Computed values

Calculations on NiAs-type MoN with PBE+D3(BJ) yield a density of electronic states g(E) within roughly 0.2 eV on either side of the Fermi level of 0.473 states/eV per atom and a mean carrier speed at the Fermi energy of 6.875 10⁵ m/s.
Calculations on Os₂P₂NCl (Pc) with HSE06@PBE yield a computed band gap of 0.86 eV.
With PW91, we obtain for a 2D sheet of In₂PbGeI₂ a computed band gap of 0.00 eV.
With PET-OMat-S (machine-learned potential), we obtain for Nb3Mo3CuAl (Pmm2) an arithmetic mean of the Voigt and Reuss shear moduli of 57.99 GPa, a Hill Young's modulus E_H of 156.6 GPa, a Poisson's ratio (Hill) of 0.351, a longitudinal acoustic velocity (polycrystalline average) of 5.473 km/s, a polycrystalline transverse sound velocity of 2.625 km/s and a θ_D^el of 347.2 K.
With SevenNet-l3i5 (machine-learned potential), we obtain for KB₁₂Si (P4/mmm) a lowest zone-centre optic mode frequency (negative when imaginary) of -274.4 1/cm.
With DFT-PBEsol, we obtain for MgCd₂S₂Se (P3m1) a bulk elastic modulus of 57 GPa.
With DFT-PBEsol, we obtain for Mg₄NAsCl₂ (I4̄m2) (remark: doubtful) a hole effective mass (harmonic mean over directions) of 0.775 m_e.
With vdW-DF-cx, we obtain for Pt₃NiGe₂Si₂ (Pm) ((010) in-plane biaxial strain of +0.8%) a density of electronic states g(E) within roughly 0.2 eV on either side of the Fermi level of 0.293 states/eV per atom, an elastic strain energy of 0.884 meV/atom and a mean in-plane normal stress in the tension-positive convention of 1.131 GPa.
Calculations on Al₂GaP₂As (P3m1) with DFT-PBEsol yield a computed band gap of 1.13 eV.
Calculations on Ni₃SO₆ (R3) with DFT-PBEsol (remark: not the ground state) yield a formation energy per atom of -0.72 eV/atom.
With DFT-PBEsol, we obtain for Zr2Ti2Hf3Si5 (C2) a density of electronic states g(E) within roughly 0.4 eV on either side of the Fermi level of 0.702 states/eV per atom.
With DFT-PBE, we obtain for CoAgCuAl (I4̄m2) ((001) in-plane biaxial strain of +1%) a magnetic moment per atom of 0.00 μB/atom.
Calculations on Cd3Zn3SSe5 (P3m1) with DFT-PBEsol yield a formation energy per atom of -0.59 eV/atom.
With MACE-MPA-0 (machine-learned potential), we obtain for VNb₂CN₂ (P3̄m1) an arithmetic mean of the Voigt and Reuss shear moduli of 132.9 GPa, a Hill Young's modulus E_H of 342.9 GPa, a single-crystal elastic constant C11 of 444.6 GPa, a single-crystal elastic constant C12 of 202.4 GPa, a single-crystal elastic constant C13 of 195.6 GPa and a single-crystal elastic constant C33 of 383.4 GPa.
Calculations on Ti₃Al₅ (Pmmm) with MACE-MPA-0 (machine-learned potential) yield a volume of 16.0 Å3/atom.
Calculations on ordered In₀.₅Al₀.₅Sb (R3m) (under +6.75% shear between [112̄0] and [0001]) with PBE+D3 (remark: without LO-TO splitting) yield a highest-frequency Γ mode without LO–TO splitting of 306 1/cm.
With DFT-PBE, we obtain for VHI (P6₃/mmc) (P = 6 GPa) a dilatation ΔV/V of -11.91 %.
Calculations on Fe₂Co₃Ni₃ (P4mm) (-0.5% axial strain in the [001] direction) with DFT-PBEsol yield a computed band gap of 0.00 eV.
Calculations on Ge3Si2C (Imm2) (at 10 GPa) with GFN1-xTB (tight binding) yield a volume of 17.5 Å3/atom.
With SevenNet-l3i5 (machine-learned potential), we obtain for Y4PSe3 (Pm-3m) a bulk elastic modulus of 84 GPa.
Calculations on CrFeCo₂N₄ (Cm) (-1.5% biaxial strain parallel to (001), zero out-of-plane strain) with DFT-PBEsol yield a density of electronic states g(E) within roughly 0.2 eV on either side of the Fermi level of 0.694 states/eV per atom, an elastic strain energy of 7.656 meV/atom and a mean in-plane normal stress in the tension-positive convention of -8.401 GPa.
With DFT-PBE, we obtain for ScGaAl₂O₆ (R3) (+1.5% [0001] uniaxial strain, lateral dimensions fixed) a computed minimum vertical band gap of 4.715 eV.
With DFT (LDA), we obtain for cubic perovskite CsPbBr₃ ((001) in-plane biaxial strain of +0.75%) a volume of 39.3 Å3/atom. In experiments on unstrained CsPbBr3 (Pm-3m), the volume is 40.45 Å³/atom (diffraction).
Calculations on Bi₂FeAlO₆ (P4/mmm) (P = 8 GPa) with DFT-PBE yield a cell parameter a of 3.756 Å, a lattice parameter c of 7.589 Å, a density of 9.254 g/cm^3, a mean nearest-neighbor separation of 2.032 Å and a ⟨d⟩ from the Fe site to its 6 NNs of 1.893 Å.